Formula  Symmetry  Case  expt.  Method  Remark  Result
TiTa2W3  P2/m  -1.2% biaxial strain in the (100) plane  -  PET-MAD-S 1.6 (machine-learned potential)  -  volume 16.4 A^3/atom
Zr3S5Te  -  sheet  -  PBE  -  calculated energy gap 0.81 eV
NiPt  R-3m  -  -  PBEsol  -  volume 13.0 A^3/atom
trigonal CrZrSb2  P-3m1  -  -  PBEsol  not the ground state  formation energy -0.29 eV atom⁻¹
orthorhombic Al2GaP2As  Imm2  strained +3% in shear between [001] and [100]  -  GFN1-xTB (tight binding)  -  lowest ω_opt(Γ) (< 0 if imaginary) 82.49 cm-1
tetragonal NiCeLaO4  I4mm  under biaxial strain of +1.5% in the (001) plane  -  PBE  doubtful  N(E) within ~0.2 eV of E_F 0.973 states/eV per atom; strain energy per atom 3.550 meV per atom; average of the two in-plane principal stresses (tension taken as positive) 3.119 GPa
cubic perovskite TlCsCl3  Fm-3m  -1.5% strain applied along the [111] axis  -  SevenNet-0 (machine-learned potential)  -  volume 36.1 A^3/atom
YGe3  Cmcm  -3% biaxial strain in the (001) plane  -  r2SCAN  -  N(E) within ~0.2 eV of E_F 0.284 states/eV per atom; strain energy per atom 18.71 meV per atom; average of the two in-plane principal stresses (tension taken as positive) -5.089 GPa
Ge3Si5  Pmm2  +1% biaxial strain in the (001) plane  -  PET-OMat-S (machine-learned potential)  -  volume 21.8 A^3/atom
Co2Ni3Si10  C2/m  -2% biaxial strain in the (001) plane  -  LDA  -  calculated energy gap 0.00 eV
trigonal Co2Ir  P-3m1  under biaxial strain of -0.8% in the (0001) plane  -  SevenNet-l3i5 (machine-learned potential)  -  volume 12.3 A^3/atom
trigonal Sn2TiS3Se3  P3m1  -  -  PBE+D3(BJ)  -  lattice parameter a 3.659 Å; lattice parameter c 17.57 Å; crystallographic density D_x 5.041 g/cm3; mean NN distance 2.579 Å; shortest Ti nearest-neighbour distance 2.451 Å; largest Ti–ligand distance in the first coordination shell 2.611 Å
Na2SiO3  Cmc21  -  -  r2SCAN  -  calculated energy gap 4.69 eV
monoclinic Hf4CN3  C2/m  under biaxial strain of -1.5% in the (001) plane  -  PBE  -  N(E) within ~0.2 eV of E_F 0.256 states/eV per atom; average of the two in-plane principal stresses (tension taken as positive) -8.726 GPa
rhombohedral Ga2InYO6  R3  -  -  r2SCAN  doubtful  directional harmonic mean hole mass ⟨1/m_h*⟩⁻¹ 2.734 m0
rhombohedral VTiC2  R-3m  strained +3.38% in shear between [1-100] and [0001]  -  PET-OMAD-S (machine-learned potential)  -  strain energy per atom 6.557 meV per atom; shear component of the stress tensor 6.881 GPa
orthorhombic SiS2  -  -0.75% strain applied along the [010] axis  -  HSE06  -  calculated lowest direct band-gap energy E_dir 4.150 eV
Y2Sc2GaN5  C2/m  -  -  PET-OMAD-S (machine-learned potential)  -  polycrystalline shear modulus in the Voigt-Reuss-Hill approximation 100.6 GPa; VRH-averaged elastic modulus E 251.6 GPa; Hill-averaged Poisson ratio 0.250; longitudinal wave speed c_L in a polycrystal 7.370 km/s; isotropic aggregate V_S 4.256 km/s; θ_D^el 611.4 K
wurtzite BeTe  P63mc  -  -  PBE+D3(BJ)  -  polycrystalline shear modulus in the Voigt-Reuss-Hill approximation 42.14 GPa; VRH-averaged elastic modulus E 103.0 GPa; C11 123.0 GPa; C12 36.96 GPa; C13 22.60 GPa
Sb2OTe2  -  two-dimensional structure  -  PBE  -  lattice parameter a 4.303 Å; b-axis length 11.36 Å; mean NN distance 2.501 Å; z_max − z_min of the atomic positions 4.153 Å; shortest Te nearest-neighbour distance 2.787 Å; largest Te–ligand distance in the first coordination shell 3.076 Å
trigonal Mo2S2SeTe  P3m1  uniaxial strain ∥ [0001]: +2%, transverse dimensions constant  -  PET-MAD-S 1.6+D3(BJ) (machine-learned potential)  -  lowest ω_opt(Γ) (< 0 if imaginary) 25.06 cm-1
monoclinic VNb2TaO10  Pm  +0.75% strain applied along the [100] axis  -  r2SCAN+D3(BJ)  -  calculated energy gap 1.98 eV
tetragonal ZrNiTl2Te4  I-42m  -  -  PBEsol  -  net spin moment 0.15 μB per atom
trigonal ScBiO3  P3m1  -  ScBiO3 (C2): volume = 13.73 Å³/atom (diffraction)  LAK  -  volume 13.8 A^3/atom